DFT results

crystal & space group & case & experiment & functional & calculated energy band gap [eV] \\
\hline
orthorhombic MgPbS3Zn & Imm2, orthorhombic & 4 GPa & - & LDA & 0.38 \\
tetragonal NaORb & P4/nmm, tetragonal & 3 GPa & - & HSE06@PBE & 2.72 \\
trigonal Cu2GaInO4 & P-3m1, trigonal & 12 GPa & - & HSE06 & 2.11 \\
trigonal GaIn2P3 & P3m1, trigonal & - & - & GW (G0W0@PBE) & 0.96 \\
trigonal C5Ge & P3m1, trigonal & - & - & GW (G0W0@PBE) & 1.91 \\
orthorhombic AsNbPTa & Imm2, orthorhombic & biaxially strained by -3% in the (001) plane & - & PBE & 0.00 \\
indium sulfide & - & two-dimensional (2D) nanosheet, in the Sb2S3 lattice & - & HSEsol & 2.58 \\
cubic CMgNi3 & Pm-3m, cubic & under uniaxial strain of -1.6% in the [001] direction & unstrained CMgNi3 (Pm-3m): band gap 0 eV (a metal, no gap) & LAK & 0.00 \\